DFT results

## PdNi2Ge4 (R-3m, rhombohedral)
DFT-r2SCAN results
V/N: 15 Å3/atom

## La2Ir2Cu (Immm, orthorhombic)
DFT-PBEsol results
density of electronic states g(E) within roughly 0.2 eV on either side of the Fermi level: 0.630 states/eV per atom
G_Hill: 26.02 GPa
modulus of elasticity (Hill average): 72.76 GPa
unscreened plasma energy averaged over polarisation directions: 4.181 eV
directionally averaged resistivity–mean free path product: 14.23 10⁻¹⁶ Ω m²
Voigt-Reuss-Hill Poisson ratio ν_VRH: 0.398

## In2GaN3 (P-3m1), -2% biaxial strain in the (0001) plane
DFT-PBEsol results
calculated bandgap: 0.6 eV

## MgCd2HgTe4 (Amm2, orthorhombic)
PET-OMat-S+D3(BJ) (machine-learned potential) results
min. optical phonon freq. at Γ (imag. as negative): 10.94 cm^-1
average lattice thermal conductivity at room temperature: 1.349 W/(m·K)
κl,avg (300 K, no isotope scattering): 1.357 W/(m·K)

## Cs2AlH5 (P4/mmm, tetragonal)
DFT-HSE06 results
calculated direct gap Eg,dir: 3.678 eV

## TaNiB (Cmcm, orthorhombic)
DFT-PBEsol results
formation energy from the elements: -0.7 eV atom⁻¹

## AlAs (Pa-3)
PET-OMAD-S+D3(BJ) (machine-learned potential) results
V/N: 20 Å3/atom
measured: AlAs (F-43m): volume = 22.67 Å³/atom (diffraction)

## ScNiSn (P63mc)
TPSS results
density of electronic states g(E) within roughly 0.2 eV on either side of the Fermi level: 0.765 states/eV per atom

## Ca3SiO5 (tricalcium silicate) (P-43m, cubic)
evGW0@r2SCAN results
calculated bandgap: 5.6 eV

## AgCd2InS4 (I-42m, tetragonal), at 1.5 GPa
r2SCAN+rVV10 results
V/N: 24 Å3/atom

## Cs2SeN2 (R-3m, rhombohedral)
MS2 results
remark: doubtful: it includes the strain energy of another functional's geometry
formation energy from the elements: -0.7 eV atom⁻¹

## CuInSn (F-43m, cubic)
vdW-DF3-opt1 results
density of electronic states g(E) within roughly 0.2 eV on either side of the Fermi level: 0.376 states/eV per atom
avg. Fermi velocity vF: 11.69 10⁵ m/s

## CdZn2PBr3 (Pm)
DFT-HSE06 results
calculated bandgap: 2.6 eV

## CuIn4AlTe8 (P-42m, tetragonal)
HISS results
calculated bandgap: 1.4 eV

## HfCu2Zn (P4/mmm, tetragonal)
DFT-HSE06 results
V/N: 16 Å3/atom

## Ga3GeCN3 (Pm, monoclinic), in the unit cell of Ga3SiCN3
DD-r2SCANH results
calculated direct gap Eg,dir: 3.993 eV